Simulation summary

| Compound | Symmetry | System | measured | Method | Calculated electronic band gap [eV] |
|---|---|---|---|---|---|
| Au2AgSn4 | R-3m | - | - | DFT (r2SCAN) | 0.00 |
| lithium yttrium sulfide LiYS2 | I4_1/amd | (110) facet, 9.5 Å thin film | - | DFT (r2SCAN) | 2.09 |
| Bi2Sb2Ga2Te9 | C2/m | free-standing 2D crystal, 2-layer stack | - | HISS | 0.56 |
| Ag2SnS2Te (100) surface | Cmc2_1 | 18.4 Å thin film | - | DFT (r2SCAN) | 1.03 |
| magnesium palladium oxide MgPdO3 | R-3 | - | - | DD-r²SCANH | 3.19 |
| hexagonal LaCl3 | P6_3/m | - | optical gap = 6.53 eV (10 K, luminescence excitation spectrum) | hybrid DFT (HSE06) | 5.81 |
| SbSeCl | R-3m | free-standing 2D crystal, 1-layer | - | TASK | 2.16 |
| HgZn4Se2S2Te | Pm | - | - | hybrid DFT (HSE06) | 0.27 |
| Y4Ni2SiGe3 | Cm | - | - | WC | 0.00 |
| ordered Ba0.2Sr0.8O | C2/m | - | - | HISS | 5.10 |
| CoCuSn4 intermetallic | - | film with its surfaces parallel to the (11-20) planes, thickness ≈ 9 Å, indexed as {110} in the underlying cubic cell, Al substituted for the outermost Sn | - | DFT (r2SCAN) | 0.00 |
| Hf3Cu | P4/mmm | (110) surface, 4.4 Å film | - | MS-PBEl | 0.00 |
| B2 YAl (110) surface | - | 12.6 Å thin film | - | hybrid DFT (HSE06) | 0.00 |
| NiGeO3 (11-20) surface | R-3 | 4.9 Å thin film | - | hybrid DFT (HSE06) | 3.15 |
| TiCoSn intermetallic | Pnma | (010) facet, 8.1 Å thin film | - | hybrid DFT (HSE06) | 0.00 |
| RhCo2Ni intermetallic | P4mm | - | - | hybrid DFT (HSE06) | 0.00 |
| hafnium zirconium carbide Hf2ZrC3 | I4/mmm | (100) facet, 9.8 Å thin film | - | r²SCAN+SOC | 0.00 |
| ordered HfSe0.5Te1.5 | P-3m1 | - | - | rev-vdW-DF2 | 0.00 |
| barium cadmium sulfide BaCdS2 | Pnma | (001) facet, 6.9 Å thin film | - | hybrid DFT (HSE06) | 3.18 |
| magnesium platinum arsenide MgPtAs | F-43m | (110) facet, 6.4 Å thin film | - | hybrid DFT (HSE06) | 0.00 |
| Ge2SSe | Pmc21 | sheet, 1 layer | bulk Ge2SSe (alloy, Pnma): band gap = 1.28 eV (optical absorption) | DFT-LDA | 0.93 |
| cobalt aluminum chloride CoAlCl6 | C2 | free-standing 2D crystal, 1-layer | - | hybrid DFT (HSE06) | 3.65 |
| tantalum manganese silicide TaMn2Si | Fm-3m | (110) facet, 4.1 Å thin film | - | HISS | 0.00 |
| Ru3PtAl4 | R-3m | (11-20) surface, 6.3 Å film | - | PBEsol+DMFT | 0.00 |
| YZn2Ga intermetallic | P6_3/mmc | - | - | hybrid DFT (HSE06) | 0.00 |
| V2In intermetallic | I4/mmm | (110) facet, 11.2 Å thin film | - | DFT (r2SCAN) | 0.00 |
| PdNiSn | P21/m | (001) surface, 12.4 Å film | - | hybrid DFT (HSE06) | 0.00 |
| cobalt gallium germanide Co3Ga2Ge2 | Immm | (100) facet, 3.9 Å thin film | - | optB88-vdW | 0.00 |
| MoVS3Se | Cm | - | - | r²SCAN+D3(BJ) | 0.00 |
| Mn2CoSn intermetallic | F-43m | (110) facet, 4.2 Å thin film | - | DFT (PBEsol) | 0.00 |
| HfZrVTeSe5 | P1 | - | - | HISS | 0.00 |
| Fe | - | film with its surfaces parallel to the (0001) planes, approximately 8 Å thick, with Ag on the outermost Fe sites | - | hybrid DFT (HSE06) | 0.00 |